When C8H6N2O2S4 (P-1) is measured, the volume is 12.81 Å³/atom (298 K, diffraction).
Q: What does rVV10 give for C8H6N2O2S4 in P-1?
A: The volume per atom is 12.2 Å³/atom.

Task: estimate the MS-B86bl result for BaHOI in P63mc.
Answer: volume per atom 27.8 Å³/atom

Q: What does GFN1-xTB (tight binding) give for TaCoNi2Si5 in #44?
A: The volume per atom is 15.0 Å³/atom.

Task: estimate the PBEsol result for HfWO4 in #109.
Answer: volume per atom 11.8 Å³/atom

Q: What does PBEsol give for Cd4SnS4Te in #160?
A: The volume per atom is 21.8 Å³/atom.

Q: What does r2SCAN give for Sc2Zn5Hg in #38?
A: The volume per atom is 17.1 Å³/atom.

Task: estimate the PBEsol+D3(BJ) result for CCl2F2 in #43.
Answer: volume per atom 17.9 Å³/atom

Task: estimate the PBEsol result for UCo4Sn in #216 (ε_[111] = +0.5%, uniaxial).
Answer: volume per atom 13.5 Å³/atom

Q: What does mBEEF give for Ba2IrPtO6 in #225?
A: The volume per atom is 13.4 Å³/atom.

In experiments on NiFe (P4/mmm), the volume is 11.49 Å³/atom (diffraction).
Q: What does EAM (force field) give for tetrataenite (NiFe)?
A: The volume per atom is 10.3 Å³/atom.

Q: What does PBEsol give for Zr3VCN3 in #123 (remark: not the ground state)?
A: The volume per atom is 11.3 Å³/atom.

Q: What does LAK give for SnGe3 in I-42d?
A: The volume per atom is 27.3 Å³/atom.

Task: estimate the r2SCAN result for AuCuGaAl in #216.
Answer: volume per atom 15.0 Å³/atom

As measured, unstrained C12H12N2Te2 (P-1) has a volume of 11.63 Å³/atom (93 K, diffraction).
Task: estimate the PET-OMAD-S+D3(BJ) (machine-learned potential) result for C12H12N2Te2 in #2 (ε_[001] = +1.5%, uniaxial).
Answer: volume per atom 10.6 Å³/atom

Experimentally, unstrained C6H8O4 (P1) has a volume of 9.21 Å³/atom (293 K, diffraction).
Task: estimate the HSE06+D3 result for C6H8O4 in P1 (+3.6% biaxial strain in the (010) plane).
Answer: volume per atom 9.0 Å³/atom

Experiment gives PuRh3 (Pm-3m) a volume of 16.51 Å³/atom (diffraction).
Q: What does SG4 give for PuRh3 in #221?
A: The volume per atom is 15.2 Å³/atom.

Q: What does MACE-MPA-0 (machine-learned potential) give for Ga4Si3GeO14 in #166?
A: The volume per atom is 9.3 Å³/atom.

Task: estimate the MACE-MPA-0 (machine-learned potential) result for Na2TaVS4 in P-6.
Answer: volume per atom 17.7 Å³/atom

Task: estimate the r²SCAN+D3(BJ) result for WSeS in #12 (ordering with C2/m symmetry, 55% of pairs unlike).
Answer: volume per atom 19.3 Å³/atom

Q: What does SevenNet-l3i5 (machine-learned potential) give for BaSr3Mg4Bi4S2 in #38?
A: The volume per atom is 30.4 Å³/atom.

Task: estimate the PBEsol result for Ca2CdO3 in #164.
Answer: volume per atom 13.4 Å³/atom

Task: estimate the r²SCAN+SOC result for LaAu5 in #216.
Answer: volume per atom 20.2 Å³/atom

Task: estimate the PBEsol result for BaSnAs in #11 (remark: doubtful: it relaxed to a cell whose proportions differ from the given one's by over 8%).
Answer: volume per atom 31.5 Å³/atom

Task: estimate the MACE-MPA-0 (machine-learned potential) result for Ta6WMo5 in #71.
Answer: volume per atom 16.9 Å³/atom